Simulation summary

HfZrO$_{4}$ in Pmmn by PBE → atomic volume 11 Å^3/atom
CsK$_{3}$IBr$_{3}$ in Pm$\bar{3}$m, neutral cesium-site vacancy, 32 atoms per supercell by PW91 → net magnetic moment of the simulation cell (spin only) 1.003 μB, highest spin magnetic moment among all atomic sites 0.095 μB
SrMgSe2 in P4/mmm by revTPSS → hole effective mass (harmonic mean over directions) 0.347 m_e
(110) thortveitite-type In$_{2}$Si$_{2}$O$_{7}$ surface, 5.2 Å thick film by HSE06@PBE → conduction band minimum below the vacuum level 4.9 eV
(11$\bar{2}$0) wurtzite AlSb surface in P6$_{3}$mc, 10.9 Å thick film by RPBE → conduction band minimum below the vacuum level 3.8 eV [measured: AlSb (zincblende, F-43m): electron affinity 3.65 eV]
TiMo$_{3}$CN$_{3}$ in P3m1 by LDA (remark: doubtful: it includes the strain energy of another functional's geometry) → formation enthalpy -0.9 eV atom⁻¹
(11$\bar{2}$0) ZnSnN$_{2}$ surface in R3m, 6.8 Å thick film by PBE → mean nearest-neighbor separation 1.994 Å, slab thickness between the outermost nuclei 5.299 Å, separation of the closest pair of atoms 1.938 Å
Li$_{2}$S$_{3}$ in Cmc2$_{1}$ by PBEsol → atomic volume 18 Å^3/atom
ZrMoS$_{4}$ in P$\bar{6}$m2, niobium dopant on a molybdenum site, x_Nb = 25% by optB86b-vdW → DOS within ~0.4 eV of E$_{F}$ 0.317 states/eV per atom
ferroelectric LiNbO$_{3}$ by SCAN → calculated energy band gap 4.0 eV [measured: optical gap 3.85 eV (optical absorption)]
CoAuSe4 in P21/c by SevenNet-l3i5 (machine-learned potential) → atomic volume 20 Å^3/atom
SnS2 in Fd-3m, (001) surface, 5.2 Å film by HSE06@PBE → calculated direct gap E$_{g}$,dir 2.302 eV [measured: bulk SnS2 (CdI2 type, P-3m1): smallest direct gap 2.88 eV (single crystal, forbidden direct transitions, optical absorption)]
PbMgSeTe in R3m, Al substituting for Pb, 1 in 7 by PET-OMat-S (machine-learned potential) → substitution energy 0.7 eV
(010) HfZrN$_{2}$ surface in C2/m, 8.1 Å thick film by revPBE (remark: doubtful: it includes the strain energy of another functional's geometry) → surface energy per unit area 2.6 J/m²
GeHfO$_{4}$ in P6$_{3}$mc, neutral oxygen-site vacancy (site 2 of 2), 36-atom host supercell, chemical potentials taken from the elemental phases by MACE-MPA-0 (machine-learned potential) → energy of formation 4.5 eV
(11$\bar{2}$0) CaBe$_{2}$As$_{2}$ surface in P$\bar{3}$m1, 5.7 Å thick film by optB86b-vdW → E$_{vac}$ − E$_{VBM}$ 4.3 eV
NaBaBi in P31m, neutral Na interstitial, 27-atom cell by HSEsol (remark: doubtful: the step to a band edge, which was taken from another method's bands, may not hold here) → calculated width of the largest electronic gap close to E$_{F}$ 0.510 eV, calculated energy separation between the highest filled and lowest empty states 0.000 eV
InGaAlN$_{3}$ in Cm, sulfur dopant on a nitrogen site (next to 3 Ga and 3 In), doped with 16.7% sulfur and biaxially strained by +1.5% in the (11$\bar{2}$0) plane by PBEsol → calculated energy separation between the highest filled and lowest empty states 0.000 eV
HfZrNbN3 in C2, Sc substituting for Zr, 1 in 5 by r2SCAN → DOS within ~0.4 eV of E$_{F}$ 0.332 states/eV per atom
zinc-blende SnC in F-43m by PBE → lattice constant a 5.079 Å
BaSnS$_{2}$, (010)-oriented slab, roughly 12 Å in thickness, outermost Ba sites occupied by Sr by HSE06@PBE → E$_{vac}$ − E$_{VBM}$ 4.4 eV
Ge$_{2}$SSe, neutral germanium-site vacancy (next to 2 S and 1 Se) in a sheet, 36 atoms per supercell by PBEsol → calculated width of the largest electronic gap close to E$_{F}$ 0.959 eV, calculated energy separation between the highest filled and lowest empty states 0.000 eV
TiPtNiAl3 in Amm2, (010) surface, 7.8 Å film by PBEsol → mean nearest-neighbor separation 2.582 Å, slab thickness between the outermost nuclei 6.097 Å, separation of the closest pair of atoms 2.444 Å
(001) alpha-TiPt surface, 14.5 Å thick film by PBEsol → surface energy per unit area 2.0 J/m²